r2SCAN+D4 gives Tl2TeI6 (P21/c) a heat of formation of -0.44 eV per atom.
r2SCAN, at 300 K with vibrations gives hcp Hf (P6₃/mmc) a mean atomic volume of 22.5 Å^3/atom. In experiments on it, the volume is 22.38 Å³/atom (diffraction).
G0W0 from r2SCAN gives villiaumite (NaF) (structure from r2SCAN relaxation) a computed energy band gap of 11.82 eV. In the lab, NaF (Fm-3m) shows a band gap of 11.6 eV (NaCl structure).
r2SCAN predicts that delta-NbN has a heat of formation of -1.11 eV per atom. Experimentally, NbN (phase not stated) has a formation enthalpy of -56.2 kcal/mol, or -1.22 eV/atom (298 K).
r2SCAN+rVV10 predicts that Fe3P (I-4) has an isotropic shear modulus of 76.0 GPa, a polycrystalline elastic modulus E of 200 GPa, an aggregate Poisson's ratio of 0.315, a C11 of 246 GPa, a C12 of 177 GPa and a C13 of 119 GPa.
optB88-vdW gives LaV₂Al₂₀ (Fd-3m) an a-axis lattice constant of 14.615 Å. In the lab, it shows a = 14.622 Å (diffraction).
HSEsol predicts that Cr2N (P-31m) has a magnetic moment of 0.04 μB per atom.
r2SCAN+D3 predicts that gamma-Ag₂WO₄ (Fd-3m) (remark: D3 may have made this false) has an a-axis lattice constant of 9.296 Å. Experiment gives Ag2WO4 (Fd-3m) a = 9.335 Å (powder X-ray diffraction).
r2SCAN predicts that CoGa3 (P42/mnm) has a mean atomic volume of 15.3 Å^3/atom. Experimentally, it has a volume of 15.64 Å³/atom (diffraction).
BEEF-vdW gives α-CeC₂ (remark: in its own antiferromagnetic order) a magnetic moment of 0.00 μB per atom.
PBE0 gives Bi₂I₄O₁₃ (P2₁2₁2₁) an a-axis lattice constant of 5.861 Å, a b lattice parameter of 12.390 Å and a cell length c of 16.937 Å. When it is measured, a = 5.683, b = 12.394, c = 16.849 Å (163 K, diffraction, on the paper's own axes).
vdW-DF2 predicts that hcp Lu has a bulk elastic modulus of 46 GPa. In experiments on Lu (P63/mmc), the bulk modulus is 50 GPa.
PBEsol gives rutile NiF₂ (P4₂/mnm) a heat of formation of -1.64 eV per atom. As measured, it has a formation enthalpy of -657 kJ/mol (tetragonal, 298 K).
HSE06 predicts that RhGa₃ (P4₂/mnm) has a heat of formation of -0.56 eV per atom. In experiments on RhGa3 (P42/mnm), the formation enthalpy is -179 kJ/mol (by direct synthesis calorimetry).
PBE+D3 gives Bi₆Cu₃S₁₀I (Pnma) a heat of formation of -0.36 eV per atom.
BLYP predicts that Rb₂ZrF₆ (P-3m1) (remark: the highest of several in any direction) has a longitudinal optical phonon frequency at the Γ point of 546 cm⁻¹.
PBE predicts that V₅Ge₃ (I4/mcm) has a V spin moment of 0.00 μ_B.
optB86b-vdW predicts that perovskite KNiF₃ has a C33 of 161 GPa, a C44 of 35.8 GPa and a C66 of 35.8 GPa.
r2SCAN+U+rVV10 with independent particles and HSE06's gap, where absorption reaches 1 per μm gives CdI2-type CoBr₂ (geometry from r2SCAN+U with rVV10 dispersion) a computed optical energy gap of 3.87 eV. Experimentally, CoBr2 (P-3m1) has a band gap of 3.0 eV (film, 1 layer, scanning tunnelling spectroscopy).
HSEsol predicts that Ca₄LaO(BO₃)₃ (Cm) has a C33 of 167 GPa, a C44 of 34.5 GPa and a C66 of 47.0 GPa.
MS2 predicts that Cd12Ge17B8O58 (P-4) has an a-axis lattice constant of 14.945 Å and a cell length c of 4.713 Å. When it is measured, a = 14.928, c = 4.697 Å (293 K, diffraction).
HSEsol gives Na₂CdGe₂S₆ (Cc) a computed energy band gap of 3.43 eV.
r2SCANh predicts that CuMnO₂ (C2/m) has a computed lowest direct bandgap of 2.10 eV.
HSE06+D3 gives layered LiVO₂ a V spin moment of 1.47 μ_B.